DFT results

WNi6Sn (No. 123) / DFT-r2SCAN (remark: without LO-TO splitting) / maximum zone-center phonon frequency (no LO-TO splitting): 265 cm^-1
Zr8AgAuIn2 (C2/m), +3% biaxial strain in the (001) plane, other dimensions held / HISS+SOC / calculated E_gap: 0.00 eV
K2NaBi (No. 194) / MACE-MPA-0 (machine-learned potential) / average volume per atom: 40.9 A^3/atom
NbAg2Cu (No. 123) / SOGGA / calculated E_gap: 0.00 eV
ScVN2 (No. 166) / RPA@r2SCAN / E_form: -1.56 eV atom⁻¹
SrPb4Se2S3 (Immm) / DFT-PBEsol (remark: doubtful) / CBM effective mass: 0.22 mₑ
MgLa3Y2 (P4/mmm), -0.75% uniaxial strain along [110] / DFT-PBEsol (remark: without LO-TO splitting) / maximum zone-center phonon frequency (no LO-TO splitting): 198 cm^-1
SrHOI (No. 186), at 1.5 GPa / DFT-HSE06 / calculated E_gap: 4.78 eV
HfCo4Pt (No. 216) / DFT-PBEsol / average volume per atom: 12.5 A^3/atom
Sc3HfGa2C2 (No. 156) / DFT-HSE06 / density of states within about 0.2 eV of the Fermi energy: 0.331 states/eV per atom
Nb3In (No. 65) / DFT-PBEsol / electron-phonon coupling parameter: 0.843 / electron mean free path at 300 K: 3.395 nm
TaVPd2Si4 (No. 123) / N12 / density of states within about 0.2 eV of the Fermi energy: 0.574 states/eV per atom / c11: 207.1 GPa / c12: 214.6 GPa / c13: 189.6 GPa / c33: 245.0 GPa / c44: 35.95 GPa
KSrCO3F (No. 187), -2% biaxial strain in the (0001) plane / DFT-PBEsol / strain-induced change in total energy: 5.877 meV atom⁻¹ / mean in-plane stress σ∥ (positive = tensile): -2.759 GPa
GaAlNP (P3m1) / DFT-r2SCAN (remark: doubtful) / softest optical mode frequency at q = 0 (negative if unstable): 73.68 cm^-1
Ca3CuAl3Si2 (No. 189) / SCAN / calculated E_gap: 0.00 eV
RhAlCl6 (C2) / DD-RSH-CAM / calculated direct band gap: 5.536 eV
KTlBa2Br6 (No. 146) / DFT (LDA) / average volume per atom: 38.6 A^3/atom
Ca2AgO6I (No. 146), +3% uniaxial strain along [1-100] / DD-r2SCANH / calculated direct band gap: 4.136 eV
TiWP2 (No. 164) / DFT (LDA) / density of states within about 0.2 eV of the Fermi energy: 0.453 states/eV per atom / average vF: 3.254 10⁵ m/s
HfTaPt10 (No. 12) / DFT-r2SCAN / density of states within about 0.4 eV of the Fermi energy: 0.700 states/eV per atom
Ag2AlF5 (Immm) / r2SCAN+D3(BJ)-ATM / εs: 6.7
Sc3IrGa2Al3 (No. 189) / DFT-PBEsol (remark: without LO-TO splitting) / maximum zone-center phonon frequency (no LO-TO splitting): 382 cm^-1
In2Al2N3P (No. 8), +1% uniaxial strain along [001] / DFT-HSE06 / average volume per atom: 15.1 A^3/atom
Sr2CaAl (No. 99) / DFT-HSE06 / E_form: -0.06 eV atom⁻¹
InAl2P3 (No. 156), at 2 GPa / DFT-PBEsol / softest optical mode frequency at q = 0 (negative if unstable): 58.89 cm^-1 / average κL at 300 K: 28.95 W/(m K) / κph(300 K) perpendicular to the c axis: 34.37 W/(m K) / c-axis κ_lat at 300 K: 18.11 W/(m K) / average lattice thermal conductivity of the isotopically pure crystal at 300 K: 29.01 W/(m K)
CdZn3O4 (No. 115) / r2SCANh / calculated E_gap: 1.49 eV; vs expt.: CdZn3O4 (alloy, P63mc): band gap 2.46 eV (film, near-band-edge luminescence)
Zn5S4Te (No. 119) / PBE0-1/3 / calculated E_gap: 3.21 eV
BeCdSeTe (No. 25), +1.5% biaxial strain in the (100) plane / HISS / softest optical mode frequency at q = 0 (negative if unstable): 72.19 cm^-1
manganese metasilicate (MnSiO3) (No. 148) / PBEsol+SOC / highest spin magnetic moment among all atomic sites: 4.354 Bohr magnetons / largest single-atom μ_orb (magnitude): 0.001 Bohr magnetons
HfSn2S4Se2 (No. 8), -1.2% biaxial strain in the (001) plane / DFT (LDA) / calculated direct band gap: 0.622 eV
Ag4TeSe (No. 99) / r2SCAN+D3(BJ) / average high-frequency dielectric constant: 9.849 / long-wavelength index of refraction (isotropic average): 3.138
Mg4LaY (No. 216), -3% biaxial strain in the (110) plane / DFT-PBEsol / average volume per atom: 25.3 A^3/atom